We ran r2SCANh on LiCaVO4 (I212121) and found that its electronic band gap (r2SCANh hybrid meta-GGA) is 4.88 eV and its r²SCANh direct–fundamental gap difference is 0.05 eV.
We ran r2SCANh on Mg2FeO4 (C2/c) and found that its electronic band gap (r2SCANh hybrid meta-GGA) is 2.02 eV and its r²SCANh direct–fundamental gap difference is 0.11 eV.
We ran r2SCANh on BaCu2O3 (Cmmm) and found that its electronic band gap (r2SCANh hybrid meta-GGA) is 2.25 eV and its r²SCANh direct–fundamental gap difference is 0.46 eV.
When BiCrO3 (R3c) is calculated with r2SCANh, the electronic band gap (r2SCANh hybrid meta-GGA) is 3.31 eV. In experiments on BiCrO3 (monoclinic distorted perovskite, C2/c), the band gap is 1.4 eV (powder, soft X-ray emission and absorption).
We ran r2SCANh on LiMnRuCl6 (P312) and found that its electronic band gap (r2SCANh hybrid meta-GGA) is 1.46 eV and its r²SCANh direct–fundamental gap difference is 0.11 eV.
We ran r2SCANh on MnCuAsS (Cmcm) and found that its electronic band gap (r2SCANh hybrid meta-GGA) is 0.76 eV and its r²SCANh direct–fundamental gap difference is 0.00 eV.
We ran r2SCANh on LiNiFe4O8 (C2/m) and found that its electronic band gap (r2SCANh hybrid meta-GGA) is 1.19 eV and its r²SCANh direct–fundamental gap difference is 0.05 eV.
When alpha-quartz-type FePO4 is calculated with r2SCANh, the electronic band gap (r2SCANh hybrid meta-GGA) is 3.68 eV and the r²SCANh direct–fundamental gap difference is 0.00 eV.
We ran r2SCANh on VOCl2 (Imm2) and found that its electronic band gap (r2SCANh hybrid meta-GGA) is 2.81 eV and its r²SCANh direct–fundamental gap difference is 0.17 eV.
We ran r2SCANh on LiNiMnO4 (Imma) and found that its electronic band gap (r2SCANh hybrid meta-GGA) is 1.34 eV and its r²SCANh direct–fundamental gap difference is 0.38 eV.